Crystal & Space group & Case & Theory & Remark & Result & observed \\
\hline
monoclinic SnBaP2O8 & C2/m, #12 & +1.6% uniaxial strain along [001] & GGA-PBEsol & - & lattice parameter a 8.187 Å; lattice constant b 5.239 Å; cell length c 8.003 Å; volumetric mass density 4.328 g/cc; average nearest-neighbour interatomic distance 1.683 Å; smallest first-neighbour distance of tin 2.009 Å & SnBaP2O8 (C2/m): a = 8.214, b = 5.246, c = 7.894 Å (single crystal, single-crystal X-ray diffraction, on the paper's own axes); unstrained SnBaP2O8 (C2/m): density = 4.369 g/cm³ (single crystal, 298 K, X-ray density, single-crystal X-ray diffraction) \\
LaBi2FeO6 & R3 & at 15 GPa & DFT-LDA & - & largest local magnetic moment (spin contribution) 4.034 μ_B & - \\
cubic PbHfSrBaO6 & F-43m, #216 & - & GGA-PBE & doubtful: it includes the strain energy of another functional's geometry & enthalpy of formation -2.46 eV atom⁻¹ & - \\
trigonal Ge2BiGaS5 & P3m1, #156 & - & GW (G0W0 from PBE) & - & theoretical VBM–CBM gap 0.66 eV & - \\
orthorhombic Ti8Hf & Amm2, #38 & -1% biaxial strain in the (001) plane & GGA-PBEsol & - & longest Hf–X distance (X = first-shell neighbor) 3.064 Å; perpendicular strain ε⊥ along the (001) normal 0.742 % & - \\
phenacite-type trigermanium tetranitride & - & started as P63 & PBE0 & - & theoretical VBM–CBM gap 3.98 eV & - \\
monoclinic Al2GaN3 & Cm, #8 & Cm order with 44% unlike pairs & revPBE+D3 & doubtful: it includes the strain energy of another functional's geometry & enthalpy of formation -1.03 eV atom⁻¹ & - \\
CaC2-type barium dioxide & - & - & GGA-PBEsol & doubtful & harmonic average of the effective mass of holes over crystal directions 2.678 m₀ & - \\